Measurements on Ga2S3 (Cc) find a formation enthalpy of -1.065 eV/atom (298 K). We ran PET-OMat-S+D3(BJ) (machine-learned potential) on hexagonal gallium(III) sulfide and found that its heat of formation is -0.77 eV per atom.
We ran r2SCAN+D3(BJ) on a sheet of Sb2Te5 [C2/m] (1 layer) and found that its heat of formation is 0.10 eV per atom.
We ran LDA on Y4AgAl3 [P4/mmm] (remark: doubtful: it includes the strain energy of another functional's geometry) and found that its heat of formation is -0.41 eV per atom.
When MgZn2SSe2 [I-4m2] is calculated with r2SCAN-L (remark: doubtful: it includes the strain energy of another functional's geometry), the heat of formation is -1.02 eV per atom.
In the lab, InNi3 (P63/mmc) shows a formation enthalpy of -47.1 kJ/mol (at 298 K). When InNi3 [#139] is calculated with HSE06 (remark: doubtful: it includes the strain energy of another functional's geometry), the heat of formation is -0.03 eV per atom.
We ran r2SCAN on SnLiRbF6 [#149] and found that its heat of formation is -2.97 eV per atom.
We ran PBEsol on TlCuZrSe3 [Cmcm] and found that its heat of formation is -0.87 eV per atom.
When TiTe (titanium monotelluride) [#62] is calculated with PBEsol, the heat of formation is -0.74 eV per atom.